CoAsTe (Pmn2<sub>1</sub>) / r2SCAN / volume: 18 Å³/atom
SrO<sub>2</sub> (Cmcm), under uniaxial strain of +0.75% in the [001] direction / GW (G0W0@HSE06) / computed band gap: 5.8 eV
GaAl4N5 (I4/m), +1% uniaxial strain along [001] / r2SCAN / lowest optical phonon at the zone centre (negative if imaginary): 254.7 cm⁻¹ / mean lattice thermal conductivity at 300 K: 28.07 W/(m K) / lattice thermal conductivity across the c axis at 300 K: 28.77 W/(m K) / lattice thermal conductivity along the c axis at 300 K: 26.67 W/(m K) / mean lattice thermal conductivity at 300 K with a single isotope of each element: 28.25 W/(m K)
LiCaN (P4<sub>2</sub>/mmc) / PET-MAD-S 1.6 (machine-learned potential) / lowest optical phonon at the zone centre (negative if imaginary): 177.6 cm⁻¹
MgLa<sub>2</sub>ZrO (P4/mmm) / PBEsol / volume: 23 Å³/atom
Ba<sub>2</sub>SrZn (P4mm) / HSEsol+SOC / volume: 45 Å³/atom
alpha-SnS (Pnma), under an applied pressure of 4 GPa / HSEsol / computed band gap: 0.8 eV [measured: SnS (Pnma) at ambient pressure: band gap = 1.01 eV (powder, diffuse reflectance spectroscopy)]
BeCd<sub>3</sub>S<sub>4</sub> (P-43m), (001)-plane biaxial strain: -0.5% / HSE06 / computed smallest direct gap: 2.792 eV
Cd3In2GaP3Se3 (Cm) / PBEsol / volume: 26 Å³/atom
Ti<sub>6</sub>Hf<sub>2</sub>NbIn<sub>3</sub> (Cmmm) / optB86b-vdW (remark: doubtful: it includes the strain energy of another functional's geometry) / energy of mixing from Ti2NbIn and Ti2HfIn in the P4/mmm structure: 5.939 meV/atom
SrScTe<sub>3</sub> (C2/m) / PET-OMat-S (machine-learned potential) / elastic Debye temperature: 175.6 K
ottemannite (Sn<sub>2</sub>S<sub>3</sub>) (Pnma) / PBEsol0 / computed band gap: 2.0 eV [measured: band gap = 1.1 eV (single crystal, 300 K, indirect, XPS and IPES)]
MgZrNi<sub>4</sub> (F-43m) / PET-OMat-S (machine-learned potential) (remark: without LO-TO splitting) / highest zone-center phonon: 351 cm-1
chalcopyrite CuGaTe<sub>2</sub>, +3% [100] uniaxial strain, lateral dimensions fixed / PBEsol / lowest optical phonon at the zone centre (negative if imaginary): 57.91 cm⁻¹
Ta<sub>3</sub>S<sub>2</sub> (I4/mmm) / r2SCAN (remark: doubtful: it includes the strain energy of another functional's geometry) / formation energy: -0.7 eV/atom
Li3RhO4 (Cmmm) / PBEsol+DMFT (remark: not the ground state) / largest lasting moment of a d shell in the paramagnet: 1.103 μB / largest instantaneous moment of a d shell: 1.706 μB
AlBP<sub>2</sub> (P3m1), same cell size and shape as GaBP<sub>2</sub> / PET-OMat-S (machine-learned potential) / lowest optical phonon at the zone centre (negative if imaginary): 77.33 cm⁻¹
Ta<sub>2</sub>Nb<sub>4</sub>AsP<sub>5</sub> (Cm) / HSE06 / computed band gap: 0.0 eV
ThSe<sub>2</sub>Cl<sub>2</sub> (C2/m), (001)-plane biaxial strain: +1.5% / DD-r²SCANH / computed band gap: 2.7 eV
RuPt<sub>2</sub>CuAl<sub>2</sub> (P-4m2) / LDA / density of states within about 0.2 eV of the Fermi level: 0.681 states/eV per atom
V<sub>2</sub>Co<sub>3</sub> (I4/mmm), under an applied pressure of 16 GPa / PBEsol / magnetic moment: 0.3 μB/atom
GeC (R-3m), -1.5% biaxial strain in the (0001) plane / r2SCAN / volume: 12 Å³/atom
ScAlGe (P-62m) / HSE06 / computed band gap: 0.0 eV
SrNiZnGe<sub>2</sub> (I4mm) / r²SCAN+rVV10 / volume: 19 Å³/atom
YAgTe<sub>2</sub> (P-3m1) / LDA / lowest optical phonon at the zone centre (negative if imaginary): 64.51 cm⁻¹
Cs<sub>2</sub>NaInBr<sub>3</sub>Cl<sub>3</sub> (Fmm2) / LDA (remark: doubtful) / hole mass (harmonic mean over directions): 1.149 m_e
TiMoIr3Co3 (P-4m2) / PBEsol+DMFT / largest lasting moment of a d shell in the paramagnet: 0.321 μB / largest instantaneous moment of a d shell: 1.753 μB / mass enhancement of the quasiparticles: 1.366
Ti<sub>3</sub>ReCo<sub>2</sub> (P4/mmm) / HSE06 / density of states within about 0.2 eV of the Fermi level: 0.476 states/eV per atom / elastic constant C11: 256.2 GPa / elastic constant C12: 283.2 GPa / elastic constant C13: 98.51 GPa / elastic constant C33: 410.4 GPa / elastic constant C44: 78.63 GPa
Mg2WPt3 (P4/mmm) / MACE-MPA-0 (machine-learned potential) / volume: 16 Å³/atom
Hf<sub>2</sub>TaC<sub>2</sub>N (I4mm) / r2SCAN / density of states within about 0.2 eV of the Fermi level: 0.250 states/eV per atom / Drude plasma energy (mean over directions): 6.287 eV / Drude plasma energy (in the basal plane): 7.059 eV / Drude plasma energy (along c): 4.350 eV / resistivity times mean free path, ρλ (mean over directions): 10.81 10⁻¹⁶ Ω m² / resistivity times mean free path, ρλ (in the basal plane): 8.875 10⁻¹⁶ Ω m²
CaMg<sub>2</sub>Al<sub>2</sub>Se<sub>6</sub> (P1) / optPBE-vdW / volume: 29 Å³/atom
ordered AlP<sub>0.6</sub>Sb<sub>0.4</sub> (R3m) / PET-OMAD-S (machine-learned potential) (remark: without LO-TO splitting) / highest zone-center phonon: 421 cm-1